orthorhombic Ba₃Ge₄ (Immm), (010) surface plane, 7.5 Å thin film by HSE06 => calculated E_gap 0.00 eV
TlSe-type InGaTe₂ by HSE06 => calculated E_gap 0.22 eV
orthorhombic Rb₂RhCo₂S₄ (Fmmm), (110) surface plane, 9.8 Å thin film by GGA-PBEsol (remark: doubtful: the gap is so narrow that the bands may be crossed or inverted) => calculated E_gap 0.06 eV
VPt (P4/mmm) by r²SCAN => calculated E_gap 0.00 eV
monoclinic SrMg₅S₆ (C2/m) by HSE06 => calculated E_gap 4.13 eV
tetragonal AgCl (P4₂/mnm), (100) surface plane, 3.5 Å thin film by HSE12 => calculated E_gap 3.70 eV [observed: bulk AgCl (phase not stated): band gap 3.2 eV (50 K)]
cubic BaSi₂ (P4₃32), (001) surface plane, 11.7 Å thin film by HSE06 => calculated E_gap 0.00 eV [observed: bulk BaSi2 (phase not stated): band gap 1.3 eV (approximate value)]
RuPdAs (F-43m), (110) surface, 6.1 Å film by HSEsol+SOC => calculated E_gap 0.00 eV
monoclinic Au₉Sn (C2/m), (010) surface plane, 4.2 Å thin film by HSE06 => calculated E_gap 0.00 eV
Rh2CuAl8 (C2/m), (010) surface, 13.6 Å film by HSE06 => calculated E_gap 0.00 eV
monoclinic FeTi₂Si₂ (C2/m) by r2SCAN+rVV10 => calculated E_gap 0.00 eV
orthorhombic ScNiSn (Pnma), (100) surface plane, 13.2 Å thin film by HSE06 => calculated E_gap 0.00 eV
monoclinic CrPtNi₃ (C2/m) by HISS => calculated E_gap 0.00 eV
monoclinic V₄Mo₅ (C2/m), (110) surface plane, 3.7 Å thin film by HSE06 => calculated E_gap 0.00 eV
Fe2PtPdSiGe (P4mm) by LAK => calculated E_gap 0.00 eV
VPd2NiGe2 (P21/m) by LDA => calculated E_gap 0.00 eV
tetragonal Ti₃TaMn₂ (P4/mmm) by r2SCAN+rVV10 => calculated E_gap 0.00 eV
tetragonal CaPd₂InGa (P4/nmm) by HSE06 => calculated E_gap 0.00 eV
Mg5Y, (101) film, about 13 Å thick ({301} on the underlying tetragonal axes), with Ag for the outermost Mg by HSE06 => calculated E_gap 0.00 eV
monoclinic RbTlS (C2/m), (110) surface plane, 12.6 Å thin film by GGA-PBEsol => calculated E_gap 1.43 eV
rhombohedral CdI₂ (R-3m), two-dimensional crystal, layer count 1 by HISS => calculated E_gap 3.82 eV [observed: bulk CdI2 (P63mc): band gap 3.47 eV (an indirect gap, at an unstated temperature, from the absorption edge)]
ScAgAs2 (P4/nmm), (100) surface, 9.6 Å film by GGA-PBEsol => calculated E_gap 0.00 eV
monoclinic Cu₂HgSiS₃Se (Cm), (010) surface plane, 11.6 Å thin film by r²SCAN => calculated E_gap 0.95 eV
cubic HfRuSb (F-43m), (110) surface plane, 13.2 Å thin film by HSE06 => calculated E_gap 0.00 eV